Measurements on MoCaO4 (I41/a) find a bulk modulus of 81.92 GPa (293 K, adiabatic, Hill average from single-crystal elastic constants). scheelite-type MoCaO4 (space group I41/a, #88) was studied in vdW-DF-cx, where its K0 equals 81 GPa.

In the lab, SiC (F-43m) shows a bulk modulus of 237 GPa (3C zinc blende, powder XRD in diamond anvil cell). 3C-SiC (space group F-43m, #216) was studied in HSE06 hybrid DFT, where its K0 equals 233 GPa.

As measured, Cr2FeO4 (Fd-3m) has a bulk modulus of 203.7 GPa (298 K, adiabatic). chromite (Cr2FeO4) was studied in vdW-DF3-opt2, where its K0 equals 188 GPa.

When Pb2CsBr5 (I4/mcm) is measured, the bulk modulus is 11.5 GPa (tetragonal layered, high-pressure diffraction). tetragonal Pb2CsBr5 (space group I4/mcm, #140) was studied in r²SCAN+rVV10, where its K0 equals 19 GPa.

terbium iron garnet (Fe5Tb3O12) was studied in revPBE, where its K0 equals 138 GPa.

Measurements on TiSrO3 (Pm-3m) find a bulk modulus of 173.3 GPa (cubic perovskite). cubic TiSrO3 (space group Pm-3m, #221) was studied in AM05, where its K0 equals 181 GPa.

Within r²SCAN, Reuss's bound at 300 K, rhombohedral AlPrO3 is found to have a K0 of 197 GPa.

Experiment gives CsBr (Pm-3m) a bulk modulus of 16 GPa (cubic, 293 K, polycrystalline average calculated from single-crystal elastic data). B2 CsBr was studied in HSE06 hybrid DFT, where its K0 equals 13 GPa.

As measured, NaSi3BO8 (P-1) has a bulk modulus of 69 GPa (reedmergnerite, single crystal, high-pressure X-ray diffraction). Within AM05, NaSi3BO8 (space group P-1, #2) is found to have a K0 of 66 GPa.

Experiment gives HfC (Fm-3m) a bulk modulus of 243 GPa (rock salt, single crystal, from measured single-crystal elastic constants). rock-salt HfC (space group Fm-3m) was studied in r²SCAN+D3, where its K0 equals 250 GPa.

Within revPBE, Reuss's bound, as under hydrostatic pressure, Pb2KCl5 (space group P21/c, #14) is found to have a K0 of 6 GPa.

Experiment gives MgBaF4 (Cmc21) a bulk modulus of 60.65 GPa (orthorhombic, 293 K, adiabatic, Hill average of single-crystal constants, ultrasonic pulse). Within DFT (PBE), MgBaF4 (space group Cmc21, #36) is found to have a K0 of 57 GPa.